DFT results

We ran GGA-PBEsol on LuO4Ta in No. 63 (remark: without LO-TO splitting) and found that its highest phonon wavenumber at q = 0 (without LO–TO splitting) is 902 cm^-1.
When KRhTe2 in P-3m1 is calculated with revM06, the average volume per atom is 27.8 Å³/atom.
We ran HSE on Ag2HgSnSeS3 in Cm and found that its average volume per atom is 25.7 Å³/atom.
We ran GGA-PBEsol on Mo2NiRu in No. 123 and found that its density of electronic states g(E) within roughly 0.2 eV on either side of the Fermi level is 0.632 states/eV per atom, its avg. Fermi velocity vF is 5.064 10⁵ m/s, its Voigt–Reuss–Hill shear modulus is 130.0 GPa, its isotropic Young's modulus in the Voigt–Reuss–Hill (VRH) scheme is 338.6 GPa, its elastic stiffness coefficient c11 is 376.0 GPa and its elastic stiffness coefficient c12 is 262.6 GPa.
We ran PBEsol+D3(BJ) on CGe2Si5 in No. 121 (+0.75% shear, axes [110] and [001]) (remark: doubtful: the gap is so narrow that the bands may be crossed or inverted) and found that its calculated band-gap energy is 0.07 eV.
When MoNbS6V in No. 8 (-1% equibiaxial strain in (001)) is calculated with r²SCAN+D3(BJ), the longest Nb bond length in the first coordination shell is 2.445 angstrom and the ε⊥ (normal to the (001) plane) is 0.397 %.
We ran HSE on Ga2PbTe4 in C2/m and found that its average volume per atom is 35.0 Å³/atom.
When BaPtSiZn2 in No. 107 is calculated with HSE, the bulk modulus B is 72 GPa.
We ran HSE12s on CoPt3 in No. 12 (+3.6% equibiaxial strain in (001)) and found that its magnetic moment per atom is 0.89 μB/atom. In experiments on unstrained Co0.25Pt0.75 (Pm-3m), the saturation moment per atom is 0.7 μB.
We ran HSE on β-BW in No. 63 (-2.4% [010] uniaxial strain) (remark: without LO-TO splitting) and found that its highest phonon wavenumber at q = 0 (without LO–TO splitting) is 652 cm^-1.
We ran SCAN+rVV10 on Al2LuN3 in No. 44 and found that its E_f is -1.66 eV per atom.
We ran AM05 on MAX-phase CGaMo2 (-2% [1-100] uniaxial strain) and found that its density of electronic states g(E) within roughly 0.2 eV on either side of the Fermi level is 0.535 states/eV per atom, its energy difference ΔE with respect to the unstrained lattice is 3.919 meV per atom and its longitudinal stress in uniaxial tension (+) or compression (−) is -4.860 GPa.
We ran vdW-DF2 on zircon-type O4ScV (under an applied pressure of 8 GPa) and found that its average volume per atom is 11.9 Å³/atom. In experiments on O4ScV (I41/amd) at ambient pressure, the volume is 11.72 Å³/atom (diffraction).
We ran r²SCAN on AgCOsY2 in No. 123 and found that its density of electronic states g(E) within roughly 0.2 eV on either side of the Fermi level is 0.416 states/eV per atom.
We ran HSE on AlIn2P3 in No. 8 and found that its calculated band-gap energy is 0.00 eV.
When rutile O2Sn is calculated with GGA-PBEsol, the average volume per atom is 12.2 Å³/atom. As measured, it has a volume of 11.91 Å³/atom (diffraction).
When NiPZr in No. 194 is calculated with SCAN, the average volume per atom is 14.6 Å³/atom.
We ran MS-B86bl on Br2Ca in No. 225 and found that its E_f is -1.99 eV per atom. When Br2Ca (Pnnm) is measured, the formation enthalpy is -682.8 kJ/mol, or -2.359 eV/atom.
When BaF6Zr in No. 67 (+1.5% equibiaxial strain in (001)) is calculated with mBEEF, the energy difference ΔE with respect to the unstrained lattice is 2.133 meV per atom and the average in-plane stress (σxx + σyy)/2 (tensile > 0) is 1.698 GPa.
We ran r²SCAN on Br5ClPtTl2 in No. 107 and found that its average volume per atom is 30.0 Å³/atom.
When ordered Hf2In0.5Ga0.5N in No. 187 is calculated with r²SCAN-L, the average volume per atom is 16.1 Å³/atom.
We ran GGA-PBEsol on BPdTi in No. 164 and found that its elastic stiffness coefficient c33 is 369.1 GPa, its elastic stiffness coefficient c44 is 72.91 GPa, its isotropically averaged Drude plasma energy is 5.054 eV, its Drude plasma frequency for light polarized in the basal plane is 6.051 eV, its intraband plasma energy for polarisation parallel to the c axis is 1.843 eV and its direction-averaged ρλ is 11.20 10⁻¹⁶ Ω m².
When Rh2Sc3Ti in No. 99 is calculated with DFT-LDA, the average volume per atom is 17.2 Å³/atom.
We ran GGA-PBEsol on ordered In0.5Al0.5N in No. 156 (+1% [0001] uniaxial strain) and found that its average volume per atom is 13.0 Å³/atom.